{"compound": "cubic Ni-Bi compound Ni2Bi", "space_group": "Fd-3m", "method": "SevenNet-0 (machine-learned potential)", "volume [Å³/atom]": 15.8}
{"compound": "AlB2-type MgB2", "method": "r²SCAN", "volume [Å³/atom]": 9.6, "experimental value": "volume 9.68 Å³/atom (diffraction)"}
{"compound": "Cu2ZnHfS4", "space_group": "I-42m", "system": "+0.8% biaxial strain in the (001) plane", "method": "PBEsol+U", "volume [Å³/atom]": 19.1}
{"compound": "trigonal Sn2GeSe3", "space_group": "P3m1", "system": "+0.8% biaxial strain in the (11-20) plane", "method": "r²SCAN", "volume [Å³/atom]": 26.8}
{"compound": "hexagonal Mg-Ru-In compound Mg2RuIn", "space_group": "P63/mmc", "method": "PBEsol", "volume [Å³/atom]": 19.1}
{"compound": "Al2Se3", "space_group": "Cc", "system": "+1% biaxial strain in the (001) plane", "method": "PBEsol", "volume [Å³/atom]": 24.9, "experimental value": "unstrained Al2Se3 (Cc): volume 24.63 Å³/atom (diffraction)"}
{"compound": "rhombohedral Zn2Be3SeTe4", "space_group": "R3m", "method": "SG4", "volume [Å³/atom]": 23.1}
{"compound": "orthorhombic barium calcium niobium boride (BaCaNb2B8)", "space_group": "Immm", "method": "AM05", "volume [Å³/atom]": 11.1}
{"compound": "tetragonal mercury lead selenide (HgPbSe2)", "space_group": "P-4m2", "method": "r2SCAN+rVV10+SOC", "volume [Å³/atom]": 33.6}
{"compound": "Au10SnGe", "space_group": "P-1", "method": "PET-OMAD-S (machine-learned potential)", "volume [Å³/atom]": 17.5}
{"compound": "tetragonal cadmium zinc telluride (CdZnTe2)", "space_group": "I-42d", "method": "TM", "volume [Å³/atom]": 30.9}
{"compound": "TiRu2RhAl2", "space_group": "Cmmm", "system": "-1.2% uniaxial strain along [010]", "method": "r²SCAN", "volume [Å³/atom]": 13.6}
{"compound": "orthorhombic Na2Cs2PoTe", "space_group": "Imma", "method": "HSE06", "volume [Å³/atom]": 42.1}
{"compound": "tetragonal barium lutetium oxide (Ba2Lu2O5)", "space_group": "P4/mmm", "system": "+1.5% biaxial strain in the (001) plane", "method": "PBEsol", "volume [Å³/atom]": 17.1}
{"compound": "monoclinic CaTeF6", "space_group": "C2/m", "method": "SevenNet-l3i5 (machine-learned potential)", "volume [Å³/atom]": 19.9}
{"compound": "PbCl2-type BaF2", "method": "PET-OMAD-S (machine-learned potential)", "volume [Å³/atom]": 17.6, "experimental value": "BaF2 (Fm-3m): volume 19.86 Å³/atom (diffraction)"}
{"compound": "trigonal Al3AsSb2", "space_group": "P3m1", "method": "optB86b-vdW", "volume [Å³/atom]": 27.6}
{"compound": "In3Al3N5As", "space_group": "P3m1", "method": "r²SCAN", "volume [Å³/atom]": 14.8}
{"compound": "InAl5N6", "space_group": "R3", "method": "r²SCAN", "volume [Å³/atom]": 11.2}
{"compound": "tetragonal Ta-Ir-Rh-Zn compound TaIrRhZn", "space_group": "I-4m2", "method": "LDA", "volume [Å³/atom]": 14.3}
{"compound": "tetragonal barium cobalt copper phosphide (BaCoCuP2)", "space_group": "I-4m2", "method": "PBEsol", "volume [Å³/atom]": 17.9}
{"compound": "monoclinic rubidium tin cadmium telluride (Rb2SnCd2Te4)", "space_group": "C2/m", "method": "MS0", "volume [Å³/atom]": 36.8}
{"compound": "monoclinic BiIn2SbS2", "space_group": "Cm", "method": "SevenNet-0+D3(BJ) (machine-learned potential)", "volume [Å³/atom]": 27.3}
{"compound": "hexagonal strontium silicide (SrSi2)", "space_group": "P63/mmc", "method": "PBEsol", "volume [Å³/atom]": 22.2, "experimental value": "SrSi2 (P4132): volume 23.26 Å³/atom (diffraction)"}